First-principles data

At the GGA-PBE level, Pt3Ga (Imma, no. 74) shows a mass density of 17.72 g/cc, an energy above the lowest-energy combination of other phases of 8 meV/atom, a cohesive energy of the solid of 5.25 eV/atom and a Fermi-level density of states of 0.64 per eV per atom.
In experiments on Mo5Si3 (I4/mcm), the volume is 14.17 Å³/atom (diffraction). At the r²SCAN level, tetragonal Mo5Si3 (I4/mcm) shows a cell volume per atom of 14 Å³ per atom.
According to r²SCAN+rVV10, a (0001)-oriented BiOCl surface (R-3m, no. 166) has a specific surface energy of 0.1 J m⁻².
According to r²SCAN+rVV10, TlIO3 (Pnma, no. 62) has a cell volume per atom of 18 Å³ per atom.
At the r²SCAN level, Cu2Mg3Ni2O8 (P-1, no. 2) shows a largest site-resolved magnetic moment of 1.65 μB, a magnetisation μ0M of 0.00 T, an abs(P(EF)) of 0.0 % and a FM stabilisation energy against the most favourable competing order of -9.9 meV per magnetic atom.
At the r²SCAN level, KRu3O6 (P-1, no. 2) shows a cell volume per atom of 14 Å³ per atom.
Experiment gives BaYCuTe3 (Cmcm) a volume of 30.44 Å³/atom (diffraction). According to HSEsol, BaYCuTe3 (Cmcm, no. 63) has a cell volume per atom of 30 Å³ per atom.
According to r²SCAN, U5C2OS2 (R3m, no. 160) has a mass density of 12.01 g/cc, a cohesive energy of the solid of 6.45 eV/atom and a Fermi-level density of states of 0.99 per eV per atom.
Experimentally, SbAsO3 (P21/c) has a volume of 16.22 Å³/atom (diffraction). At the r²SCAN level, SbAsO3 (Pna21, no. 33) shows a cell volume per atom of 17 Å³ per atom.
At the GGA-PBE level, YNiSb (P63mc, no. 186) shows a mass density of 7.01 g/cc, an energy above the lowest-energy combination of other phases of 28 meV/atom, a cohesive energy of the solid of 4.76 eV/atom and a Fermi-level density of states of 0.026 per eV per atom.
At the r²SCAN level, Y2FeAl4Ge2 (I4/mmm, no. 139) shows a net magnetization of 0.0 μB per atom.
At the r²SCAN+rVV10 level, K3AgI4 (P-421c, no. 114) shows a formation energy from the elements of -1.3 eV/atom.
When UVO5 (Pbcm) is measured, the density is 6.71 g/cm³ (single crystal, X-ray diffraction). According to r²SCAN+rVV10, UVO5 (Pma2, no. 28) has a mass density of 6.70 g/cc, an energy above the lowest-energy combination of other phases of -22 meV/atom and a cohesive energy of the solid of 6.64 eV/atom.
Experiment gives TiO2 (P42/mnm) a volume of 10.41 Å³/atom (diffraction). According to HSE, TiO2-II has a cell volume per atom of 10 Å³ per atom.
At the GGA-PBE level, TlAg3S2 (C2/m, no. 12) shows a mass density of 6.74 g/cc, an energy above the lowest-energy combination of other phases of 34 meV/atom and a cohesive energy of the solid of 2.74 eV/atom.
In experiments on BaCa(CO3)2 (P21), the volume is 13.45 Å³/atom (diffraction). According to r²SCAN, BaCa(CO3)2 (P63/m) has a cell volume per atom of 14 Å³ per atom.
According to r²SCAN, Mn2FeWO6 (R3) has a net magnetization of 0.0 μB per atom.
At the r²SCAN level, Zn2Fe2S5 (P1, no. 1) shows a cell volume per atom of 21 Å³ per atom.
According to r²SCAN, KEu2Ta3O10 (P4/mmm, no. 123) has a mass density of 7.46 g/cc, an energy above the lowest-energy combination of other phases of 33 meV/atom, a cohesive energy of the solid of 6.73 eV/atom and a Fermi-level density of states of 0.37 per eV per atom.
According to r²SCAN, ScCrIrO6 (P-31c, no. 163) has a mass density of 6.52 g/cc, an energy above the lowest-energy combination of other phases of 63 meV/atom, a cohesive energy of the solid of 5.58 eV/atom and a Fermi-level density of states of 0.07 per eV per atom.
According to r²SCAN, Ba4PrMn3O12 (R-3m, no. 166) has a formation energy from the elements of -2.7 eV/atom.
At the r²SCAN+rVV10 level, AgPbOBr (P4/nmm) shows a theoretical energy gap of 0.7 eV.
According to PBEsol+U+V (U and V by linear response), Mn3O4 (R-3m, no. 166) (element: Mn) has a PBEsol+U+V max. site moment of 4.24 μB.
At the GGA-PBE level, Sc4Pt7Al6 (Im-3m, no. 229) shows a formation energy from the elements of -1.1 eV/atom.
At the r²SCAN+rVV10 level, Fr2MgSnTe4 (C2/c, no. 15) shows a formation energy from the elements of -0.9 eV/atom.
At the HSE level, SrCdSb2 (Imm2) shows a theoretical energy gap of 0.2 eV.
At the r²SCAN+rVV10 level, Ba3Sn2O5(OH)4 (P-1) shows a formation energy from the elements of -2.1 eV/atom.
According to r²SCAN+U+V (U and V by linear response), Cr2F5 (C2/c, no. 15) (element: Cr) has a r2SCAN+U+V band gap of 3.95 eV.
At the r²SCAN+U level, ScU3O6(OH)6 (R-3, no. 148) shows a formation energy from the elements of -2.5 eV/atom.
According to r²SCAN+D4, YSeCl7 (R3, no. 146) has a formation energy from the elements of -1.3 eV/atom.
At the r²SCAN+U level, Fe3O4F (Cc, no. 9) shows a formation energy from the elements of -1.8 eV/atom.
According to r²SCAN, Sr2CoGa2O7 (P-421m, no. 113) has a cell volume per atom of 15 Å³ per atom.